Simulation summary

Calculations on orthorhombic BeCu₂S₂ (C222) with HSE06 yield a calculated direct band gap of 2.45 eV, a density of 4.09 g/cm^3 and an energy relative to the most stable decomposition products of 195 meV per atom.
Calculations on K2RuCl6 (I4/mmm) with r2SCAN+rVV10 yield a volume of 24.9 Å^3/atom.
With HSEsol, we obtain for SrIF (R-3m) a volume of 29.3 Å^3/atom.
With r2SCAN+U, we obtain for monoclinic IrMnNa₂O₆ (C2/m) an enthalpy of formation of -1.45 eV atom⁻¹.
Calculations on cubic perovskite CsCaF3 (Pm-3m) with PBE yield a calculated direct band gap of 6.97 eV.
With HSE06, we obtain for bunsenite (NiO) an Eg (HSE06) of 4.54 eV. Experimentally, NiO (Fm-3m) has a band gap of 4.0 eV (NaCl type).
With r2SCAN, we obtain for YCo3Ni2 (Cmmm) a total magnetic moment per atom of 0.92 μ_B/atom.
With r2SCAN+U, we obtain for triclinic WFeHg₂O₆ (P1̄) an enthalpy of formation of -1.38 eV atom⁻¹.
With r2SCAN, we obtain for tetragonal RuNiSrB₂ (P4/nmm) (remark: the magnetic order is undecided) a maximum atomic magnetic moment μ_max of 0.17 μB, a spontaneous magnetization of 0.04 T, an abs((N_↑ − N_↓)/(N_↑ + N_↓)) at EF of 15 % and an energetic preference for ferromagnetism over the lowest-lying alternative ordering of 0.0 meV per magnetic atom.
With PBE, we obtain for ThCr2Si2-type Co₂BaAs₂ (I4/mmm) a maximum atomic magnetic moment μ_max of 0.47 μB, a spontaneous magnetization of 0.11 T, an abs((N_↑ − N_↓)/(N_↑ + N_↓)) at EF of 27 % and an energetic preference for ferromagnetism over the lowest-lying alternative ordering of 1 meV per magnetic atom.
With r2SCAN, we obtain for tetragonal Cu₂OsZr₂Sc (P4/mmm) a density of 8.72 g/cm^3, an energy relative to the most stable decomposition products of 29 meV per atom, a cohesive energy of 5.54 eV atom⁻¹ and a DOS at EF of 0.73 per eV per atom.
With r2SCAN+rVV10, we obtain for CsRh3S4 (P6/mmm) (remark: the magnetic order is undecided) a total magnetic moment per atom of 0.00 μ_B/atom.
With HSE06, we obtain for rhombohedral CsSbF₆ (R3̄) a total magnetic moment per atom of 0.00 μ_B/atom.
Calculations on hexagonal LiCsSO₄ (P6₃) (gap: HSE06, wavelength: 589, thickness: 500) with r2SCAN yield a calculated Kane energy EP of the lowest direct interband transition of 0.01 eV.
With r2SCAN, we obtain for hexagonal ZnPd₆Si₂ (P6̄2m) an enthalpy of formation of -0.55 eV atom⁻¹.
Calculations on cubic PdRhMnSb (F4̄3m) with r2SCAN yield a maximum atomic magnetic moment μ_max of 4.12 μB, a spontaneous magnetization of 0.80 T, an abs((N_↑ − N_↓)/(N_↑ + N_↓)) at EF of 6 % and an energetic preference for ferromagnetism over the lowest-lying alternative ordering of 26 meV per magnetic atom.
Calculations on orthorhombic TlOCl (Pmmn) with r2SCAN yield a density of 6.44 g/cm^3, an energy relative to the most stable decomposition products of 0 meV per atom and a cohesive energy of 2.91 eV atom⁻¹.
Calculations on monoclinic GeTe₂O₆ (P2₁/c) with PBE yield a volume of 15.9 Å^3/atom. Experimentally, it has a volume of 14.81 Å³/atom (293 K, diffraction).
With PBE, we obtain for tetragonal Zn₂AuPt₂Cr (P4mm) a maximum atomic magnetic moment μ_max of 3.05 μB, a spontaneous magnetization of 0.00 T, an abs((N_↑ − N_↓)/(N_↑ + N_↓)) at EF of 0.0 % and an energetic preference for ferromagnetism over the lowest-lying alternative ordering of -430.7 meV per magnetic atom.
With G0W0 from r2SCAN, before the exciton, we obtain for orthorhombic TiGe₂O₆ (Pnnm) a calculated Eg (G0W0, no excitonic correction) of 3.52 eV.
With r2SCAN, we obtain for Nb3MoCo8Al4 (Pm-3m) a volume of 12.9 Å^3/atom.
Calculations on tetragonal CrCsBrCl₂ (P4/mbm) with r2SCAN+U+rVV10 yield an enthalpy of formation of -1.67 eV atom⁻¹.
Calculations on rhombohedral MoAcO₃ (R3̄c) with r2SCAN yield an enthalpy of formation of -2.79 eV atom⁻¹.
With r2SCAN, we obtain for tetragonal V₂HgCeO₈ (I4̄m2) a volume of 13.7 Å^3/atom.